Simulation summary

| formula | symmetry | case | experiment | method | remark | result |
|---|---|---|---|---|---|---|
| Ba2LaRuO6 | R-3 | Ta substituting for Ba, 1 in 6 | - | vdW-DF2 | - | theoretical largest E_g near the Fermi energy 1.044 eV; theoretical highest occupied to lowest unoccupied eigenvalue gap 0.000 eV |
| Na2ScSbTe4 | P2/m | - | - | SCAN+rVV10 | - | theoretical largest E_g near the Fermi energy 1.059 eV; theoretical highest occupied to lowest unoccupied eigenvalue gap 1.059 eV |
| SrCaSSe | R3m | neutral vacant Sr site, 28-atom supercell | - | DD-r2SCANH | - | theoretical largest E_g near the Fermi energy 3.066 eV; theoretical highest occupied to lowest unoccupied eigenvalue gap 0.676 eV; total spin moment m_s of the cell 1.999 μB; maximum spin magnetic moment on a single atom 0.328 μB |
| Sb2AsS2 | C2/m | Ir on the Sb site (5-fold site), 1 in every 12 substituted | - | r2SCAN+D3(BJ) | - | theoretical largest E_g near the Fermi energy 0.497 eV; theoretical highest occupied to lowest unoccupied eigenvalue gap 0.497 eV |
| stannite Cu2HgSnSe4 | - | - | band gap = 0.17 eV (stannite, 300 K, direct) | HSE06 | - | theoretical largest E_g near the Fermi energy 0.296 eV; theoretical highest occupied to lowest unoccupied eigenvalue gap 0.296 eV |
| chalcostibite CuSbS2 | - | - | band gap = 1.5 eV (direct, p-type) | HSE06 | - | theoretical largest E_g near the Fermi energy 1.599 eV; theoretical highest occupied to lowest unoccupied eigenvalue gap 1.599 eV |
| Pb2SeTe | I41/amd | - | PbSe0.5Te0.5 (alloy, Fm-3m): band gap = 0.3 eV (300 K, optical gap) | optB86b-vdW | - | theoretical largest E_g near the Fermi energy 0.444 eV; theoretical highest occupied to lowest unoccupied eigenvalue gap 0.444 eV |
| La2Y3LuO9 | P3m1 | neutral Li at an interstitial site, 45-atom supercell | - | HSE06 | doubtful: the moment doesn't fit the electron count, so bands are partly filled on this k-mesh | theoretical largest E_g near the Fermi energy 4.549 eV; theoretical highest occupied to lowest unoccupied eigenvalue gap 0.000 eV; total spin moment m_s of the cell 0.500 μB; maximum spin magnetic moment on a single atom 0.041 μB |
| HfZrSSe3 | P3m1 | I on the S site (next to 3 Zr), 1 in every 6 substituted | - | HSE06+D3(BJ) | doubtful | theoretical largest E_g near the Fermi energy 0.591 eV; total spin moment m_s of the cell 0.500 μB; maximum spin magnetic moment on a single atom 0.108 μB |
| YSc2InN4 | Cmmm | Ge on the In site, 1 in every 6 substituted | - | AM05 | - | theoretical largest E_g near the Fermi energy 0.700 eV; theoretical highest occupied to lowest unoccupied eigenvalue gap 0.000 eV |
| SrNi2As2O8 | R-3 | N on the O site (4-fold site), 1 in every 32 substituted | - | GAM | - | theoretical largest E_g near the Fermi energy 0.482 eV; theoretical highest occupied to lowest unoccupied eigenvalue gap 0.482 eV |
| BaCa2ZnSe4 | Cmcm | - | - | r2SCAN | - | theoretical largest E_g near the Fermi energy 2.173 eV; theoretical highest occupied to lowest unoccupied eigenvalue gap 2.173 eV |
| Zn2SiO4-V | - | In on the Si site, 1 in every 4 substituted | undoped Zn2SiO4 (willemite, R-3): band gap = 5.4 eV | HSE06 | doubtful: a hybrid seldom loses a moment, so this one has probably kept a false state from its start | theoretical largest E_g near the Fermi energy 2.917 eV; theoretical highest occupied to lowest unoccupied eigenvalue gap 0.000 eV; total spin moment m_s of the cell 0.000 μB; maximum spin magnetic moment on a single atom 0.201 μB |
| chalcopyrite MgSiAs2 | - | vanadium on the Mg site, 1 in every 10 substituted | undoped MgSiAs2 (I-42d): band gap = 1.83 eV | DD-r2SCANH | doubtful | theoretical largest E_g near the Fermi energy 1.210 eV; theoretical highest occupied to lowest unoccupied eigenvalue gap 1.210 eV |
| RuSi4P4 | P1 | As substituting for P (site 4 of 4), 1 in 24 | undoped RuSi4P4 (P1): band gap = 1.9 eV (powder, diffuse reflectance) | HSE06 | - | theoretical largest E_g near the Fermi energy 2.240 eV; theoretical highest occupied to lowest unoccupied eigenvalue gap 2.240 eV |
| LiAg3I4 | I-42m | - | - | HSE06 | - | theoretical largest E_g near the Fermi energy 3.089 eV; theoretical highest occupied to lowest unoccupied eigenvalue gap 3.089 eV |
| Al7P2As3Sb2 | R3m | neutral P-on-Sb antisite (site 2 of 2), 56-atom cell | - | LDA | - | theoretical largest E_g near the Fermi energy 0.477 eV; theoretical highest occupied to lowest unoccupied eigenvalue gap 0.477 eV |
| MoOCl3 | C2 | - | - | SCAN0 | doubtful | theoretical largest E_g near the Fermi energy 2.803 eV |
| NaAuO2 | Cmcm | neutral vacant Au site, 48-atom supercell | - | HSE06 | - | theoretical largest E_g near the Fermi energy 1.612 eV; theoretical highest occupied to lowest unoccupied eigenvalue gap 0.590 eV; total spin moment m_s of the cell 3 μB; maximum spin magnetic moment on a single atom 0.691 μB |
| AuAlS2 | C2/c | Hg substituting for Al, 12.5% Hg | - | HSE06 | - | theoretical largest E_g near the Fermi energy 1.336 eV; theoretical highest occupied to lowest unoccupied eigenvalue gap 0.000 eV |
| Cs2PtSSe | Imm2 | neutral Pt vacancy, 35-atom cell | - | HSE06 | doubtful: the moment doesn't fit the electron count, so bands are partly filled on this k-mesh | theoretical largest E_g near the Fermi energy 1.768 eV; theoretical highest occupied to lowest unoccupied eigenvalue gap 0.000 eV; total spin moment m_s of the cell 1.754 μB; maximum spin magnetic moment on a single atom 0.213 μB |
| Mg2SiO4 | P-3m1 | Pt on the Mg site (site 2 of 2), x_Pt = 25% | undoped Mg2SiO4 (forsterite, Pnma): band gap = 8.7 eV (300 K, normal-incidence specular reflectance) | HSEsol | - | theoretical largest E_g near the Fermi energy 2.656 eV; theoretical highest occupied to lowest unoccupied eigenvalue gap 2.656 eV; total spin moment m_s of the cell 2 μB; maximum spin magnetic moment on a single atom 1.343 μB |
| NaCuMnSe2 | Cm | Zn on the Cu site, 1 in every 6 substituted | - | r2SCAN+rVV10 | - | theoretical largest E_g near the Fermi energy 1.017 eV; theoretical highest occupied to lowest unoccupied eigenvalue gap 0.000 eV |
| BaLa2PdO5 | P4/mbm | - | - | PBEsol | - | theoretical largest E_g near the Fermi energy 2.450 eV; theoretical highest occupied to lowest unoccupied eigenvalue gap 2.450 eV |